Simulation summary

PtS2 (P63mc); LDA; second-order elastic constant C33: 48.11 GPa; second-order elastic constant C44: 19.94 GPa
ordered Ga0.25In0.75Sb (Amm2), +2.4% uniaxial strain along [010]; PBEsol; longest Sb–X distance (X = first-shell neighbor): 2.854 Å; strain averaged over the two transverse directions: -0.655 %
cotunnite-type PbF2; PET-MAD-S 1.6 (machine-learned potential); cell volume per atom: 16.1 Å³ per atom; vs measured: volume = 16.01 Å³/atom (diffraction)
Ba2TiPbO6 (Amm2), +1.5% biaxial strain in the (001) plane; PBE; hole effective mass (harmonic mean over directions): 1.330 m0; strain energy: 4.255 meV per atom; average of the two in-plane principal stresses (tension taken as positive): 3.163 GPa
Zr5Al2C3 (R-3m), -4.5% biaxial strain in the (0001) plane; PBEsol; lattice parameter a: 3.154 Å; c lattice constant: 52.97 Å; mass per unit volume: 5.963 g/cm^3; nearest-neighbor distance averaged over all atoms: 2.389 Å; distance from zirconium to the closest atom in its first coordination shell: 2.197 Å; longest Zr–X distance (X = first-shell neighbor): 2.315 Å
CsAlSiO4 (P63); SevenNet-l3i5 (machine-learned potential); second-order elastic constant C44: 43.29 GPa; isotropic Poisson ratio (VRH): 0.231; polycrystalline longitudinal elastic wave velocity v_l: 5.910 km s⁻¹; transverse elastic wave velocity in the polycrystal: 3.494 km s⁻¹; elastic Debye temperature θ_D: 451.8 K
In2AlNSb2 (I-4m2), -3% biaxial strain in the (001) plane; MACE-MPA-0 (machine-learned potential); cell volume per atom: 25.6 Å³ per atom
GeSn2N4 (I-42d); PBE (remark: without LO-TO splitting); highest optical phonon frequency at Γ: 744 1/cm
MgTe3 (P-421m); PBEsol (remark: without LO-TO splitting); highest optical phonon frequency at Γ: 235 1/cm
ordered Zr0.125Ti0.875Si (Amm2); r²SCAN (remark: doubtful: it includes the strain energy of another functional's geometry); enthalpy of formation: -0.51 eV per atom
Ti3HfCN3 (R3m), +1.5% biaxial strain in the (0001) plane; PBEsol; electronic density of states near the Fermi level (within about 0.2 eV): 0.353 states/eV per atom; strain energy: 7.434 meV per atom; average of the two in-plane principal stresses (tension taken as positive): 7.764 GPa
KAgBr2 (P-3m1), -1.5% biaxial strain in the (0001) plane; CHGNet 0.3.0 (machine-learned potential); cell volume per atom: 29.7 Å³ per atom
FeCoPd (I4mm); EAM (force field); second-order elastic constant C44: 94.90 GPa; isotropic Poisson ratio (VRH): 0.376; polycrystalline longitudinal elastic wave velocity v_l: 4.816 km s⁻¹; transverse elastic wave velocity in the polycrystal: 2.150 km s⁻¹; elastic Debye temperature θ_D: 310.1 K
MnMoN2 (P-6m2); MS2 (remark: not the ground state); electronic density of states near the Fermi level (within about 0.2 eV): 0.467 states/eV per atom; Fermi-surface average of v_F: 1.681 10⁵ m/s; spin polarization ratio near the Fermi energy: 53.29 %; maximum atom-resolved spin moment: 2.965 μB
ordered Cd0.8Hg0.2Te (R3m); r2SCANh; theoretical min. direct gap: 1.100 eV; vs measured: Cd0.8Hg0.2Te (alloy, F-43m): band gap = 1.05 eV (300 K, optical transmission)
BiRuO3 (R3m); TPSS; electronic density of states near the Fermi level (within about 0.2 eV): 0.598 states/eV per atom
Y2MnAlO6 (R-3); PBE; theoretical bandgap: 0.00 eV
ordered In0.5Ga1.5O3 (Cm), -3% uniaxial strain along [100]; PET-OMat-S+D3(BJ) (machine-learned potential); strain energy: 4.470 meV per atom; uniaxial stress (tension positive): -4.010 GPa
Pt3PdGe2Si2 (Pm); PBEsol; electronic density of states near the Fermi level (within about 0.2 eV): 0.248 states/eV per atom
ordered W0.5Mo0.5Te2 (P-3m1); rev-vdW-DF2; cell volume per atom: 25.4 Å³ per atom
HgZn3S3Se (P3m1); PBE0@PBE; theoretical min. direct gap: 2.505 eV
CoNi4Si10 (Immm), -3% biaxial strain in the (100) plane; PBEsol; lattice parameter a: 3.901 Å; b lattice parameter: 5.180 Å; c lattice constant: 18.43 Å; mass per unit volume: 5.125 g/cm^3; nearest-neighbor distance averaged over all atoms: 2.261 Å; distance from nickel to the closest atom in its first coordination shell: 2.260 Å
WMoSiN (Pmm2); LDA; enthalpy of formation: -0.35 eV per atom
GaAl4As4Sb (R3m); PBE; cell volume per atom: 24.9 Å³ per atom
trigonal SbI3, +1% biaxial strain in the (0001) plane, other dimensions held; r²SCAN; theoretical bandgap: 2.23 eV; vs measured: unstrained SbI3 (R-3): band gap = 2.3 eV
PbLaScO4 (I4mm); PBE; hole effective mass (harmonic mean over directions): 0.880 m0
Cu2Se (Pn-3m), at 1.5 GPa; PBEsol; CBM effective mass: 0.25 m0
Li2TaNbO6 (P4/m); revPBE; theoretical min. direct gap: 2.432 eV
GeSb2Se2Te2 (Pmm2); PET-OMAD-S (machine-learned potential) (remark: without LO-TO splitting); highest optical phonon frequency at Γ: 207 1/cm
PtCu5 (Cmmm), +2% uniaxial strain along [001]; r²SCAN; cell volume per atom: 12.2 Å³ per atom
MnC2O6 (P21/c), spins ferromagnetic; PBE+D3(BJ); cell volume per atom: 14.0 Å³ per atom; vs measured: MnC2O6 (C2/c): volume = 14.68 Å³/atom (diffraction)
AuCu5Sn4Bi2 (Cm), -2.25% biaxial strain in the (001) plane; r²SCAN; lattice parameter a: 21.85 Å; b lattice parameter: 4.152 Å; c lattice constant: 5.241 Å; mass per unit volume: 9.829 g/cm^3; nearest-neighbor distance averaged over all atoms: 2.651 Å; distance from gold to the closest atom in its first coordination shell: 2.614 Å